crystal & symmetry & case & lab value & theory & remark & calculated band gap [eV] \\
\hline
C1 In2 Pb1 & P6$_3$/mmc & on the lattice of In2SnC & - & HSE06 & - & 0.00 \\
ordered In$_{0.4}$Ga$_{0.4}$Al$_{0.2}$Sb & C222 & - & - & MGGAC & - & 1.39 \\
Al1 Ca1 Ir1 Ti1 & F-43m & - & - & PBEsol & - & 0.69 \\
Al2 As3 Ga1 & P3m1 & - & - & LDA & - & 1.15 \\
Sr2Zn7Al & P-4m2 & - & - & r2SCAN & - & 0.00 \\
Cu2 F12 Mg1 & P-4m2 & - & - & rev-vdW-DF2 & - & 0.17 \\
alpha-GeSe & Pnma & -3% biaxial strain in the (001) plane & unstrained GeSe (Pnma): band gap 1.13 eV (single crystal, room-temperature absorption) & r2SCAN+rVV10 & - & 0.81 \\
ordered CdS$_{0.2}$Se$_{0.2}$Te$_{0.6}$ & Cm & - & - & HSE06 & - & 1.21 \\
Se8 Sn3 Ti1 & - & 2D form, -0.75% uniaxial strain in its plane, at right angles to a shortest lattice vector & - & HSE06 & - & 0.60 \\
BiCuO2 & R-3m & - & - & WC & - & 0.42 \\
Mo1 O8 Ta2 & Cmm2 & at 10 GPa & - & optB88-vdW & - & 1.13 \\
Ir1 La1 Mn1 P2 & F222 & - & - & HSE06 & - & 0.00 \\
Bi2 Fe1 Ni1 Zr4 & Pm & - & - & HSE06 & - & 0.00 \\
Cu6 Ge1 Mg1 & P4/mmm & - & - & HISS & doubtful: it relaxed to a cell whose proportions differ from the given one's by over 8% & 0.00 \\
Se5 Ta2 & C2/c & - & - & GW (G₀W₀@HSE06) & doubtful & 0.52 \\
Cu2 Na1 S4 Sb1 & I-42m & on the lattice of AgCu2SbS4 & - & SCAN0 & - & 2.07 \\